First-principles data

| Compound | Space group | System | Functional | Remark | Result | measured |
|---|---|---|---|---|---|---|
| TiSi₄C₅ | I4̄ | (001) plane strained biaxially by +3.6%, remaining dimensions unchanged | PET-MAD-S 1.6 (machine-learned potential) | - | energy relative to the unstrained structure 38.21 meV atom⁻¹; average in-plane stress (σxx + σyy)/2 (tensile > 0) 14.76 GPa | - |
| BaSrZn2In2 | P-3m1 | - | rev-vdW-DF2 | - | volume per atom 28.7 Å³ per atom | - |
| MoZn2Ga | P4/mmm | - | HSE06 | - | density of states within about 0.2 eV of the Fermi energy 0.436 states/eV per atom; mean carrier speed at the Fermi energy 4.734 10⁵ m/s; Voigt–Reuss–Hill shear modulus 67.62 GPa; VRH-averaged elastic modulus E 176.0 GPa; stiffness matrix element C11 200.4 GPa; stiffness matrix element C12 128.9 GPa | - |
| powellite (calcium molybdate) | - | ε_[001] = +2%, uniaxial | r2SCAN+rVV10 | - | volume per atom 13.0 Å³ per atom | unstrained CaMoO4 (I41/a): volume 12.99 Å³/atom (298 K, diffraction) |
| W₂Ba₃O₉ | R3̄m | - | r2SCAN | - | formation energy per atom -2.92 eV/atom | - |
| Y₂SH₄ | R3̄m | - | PBEsol | doubtful | mean electronic dielectric constant ε∞ 8.698; orientationally averaged refractive index in the long-wavelength limit 2.949 | - |
| ScBi₃S₃Te₃ | Pm | - | rVV10 | - | volume per atom 30.2 Å³ per atom | - |
| CaPdAg4 | F-43m | - | PBEsol | without LO-TO splitting | top zone-centre optical mode 269 cm⁻¹ | - |
| D022 MoNi3 | I4/mmm | - | r2SCAN | - | density of states within about 0.2 eV of the Fermi energy 0.720 states/eV per atom; mean carrier speed at the Fermi energy 3.251 10⁵ m/s; Voigt–Reuss–Hill shear modulus 103.7 GPa; VRH-averaged elastic modulus E 274.0 GPa; stiffness matrix element C11 344.8 GPa; stiffness matrix element C12 225.2 GPa | - |
| RhCu₂CsCl₆ | R3̄ | pressurized to 6 GPa | r2SCAN | - | lowest zone-center optical phonon frequency (negative if imaginary) 31.43 cm⁻¹ | - |
| Sn₂AsSe | R3̄m | in the Sn₂AsTe lattice | SevenNet-0 (machine-learned potential) | without LO-TO splitting | top zone-centre optical mode 114 cm⁻¹ | - |
| AlCu₂Ca | R3̄m | - | HSE12 | - | calculated bandgap energy 0.00 eV | - |
| ZrPbAg₂S₂Se₂ | C2 | - | r2SCAN | - | electron band mass 0.62 m_e | - |
| ZnBe₂ | Fd3̄m | - | N12 | - | ħω_p (directional average) 4.902 eV; direction-averaged ρλ 18.71 10⁻¹⁶ Ω m²; νH 0.149; longitudinal wave velocity of the polycrystalline aggregate 7.615 km s⁻¹; isotropic aggregate VS 4.890 km s⁻¹; elastic Debye temperature θD 745.8 K | - |
| NiIrBa₂O₆ | Fm3̄m | biaxially strained by +2% in the (001) plane | PET-OMat-S (machine-learned potential) | without LO-TO splitting | top zone-centre optical mode 689 cm⁻¹ | - |
| PdAu₃ | P6₃/mmc | in the Au₃Cu lattice | PBEsol | - | resistivity ρ at 300 K 2.3 micro-ohm cm | - |